Computed values

rhombohedral Se [R-3m, No. 166]
functional: vdW-DF-C09
volume: 23.4 Å^3/atom
measured: Se (P21/c): volume = 30.28 Å³/atom (diffraction)

tetragonal Zn<sub>2</sub>PbSe<sub>4</sub> [I-42m, No. 121], in the unit cell of Zn<sub>2</sub>SnSe<sub>4</sub>
functional: PBEsol
near-Fermi-level density of states (DOS, window half-width ≈ 0.2 eV): 0.089 states/eV per atom
isotropic Poisson ratio (VRH): 0.262
polycrystalline longitudinal sound velocity: 3.072 km s⁻¹
polycrystalline transverse sound velocity: 1.744 km s⁻¹
Debye temperature (elastic): 197.6 K

trigonal In<sub>4</sub>Al<sub>2</sub>N<sub>5</sub>Sb [P3m1, No. 156]
functional: vdW-DF3-opt2
near-Fermi-level density of states (DOS, window half-width ≈ 0.4 eV): 0.157 states/eV per atom

tetragonal HfGeO<sub>4</sub> [I-4m2, No. 119]
functional: SevenNet-0 (machine-learned potential)
lowest optical phonon frequency at Γ (imaginary shown as negative): 122.8 cm⁻¹

NbW4PtAl2 [Pm]
functional: PET-OMAD-S (machine-learned potential)
formation energy per atom: -0.06 eV atom⁻¹

Ti2SnPtS8 [P3m1]
functional: HSE06
calculated lowest direct band-gap energy E<sub>dir</sub>: 1.176 eV
reciprocal of the direction-averaged inverse hole effective mass: 1.374 m0

rhombohedral NiBr<sub>3</sub> [R-3c, No. 167]
functional: PBEsol
volume: 22.2 Å^3/atom

Ti3FeRh2 [P4/mmm]
functional: PBEsol
remark: doubtful: two programs disagree under PBEsol
n at 589 nm: 3.781
optical extinction coefficient at a wavelength of 193 nm: 2.517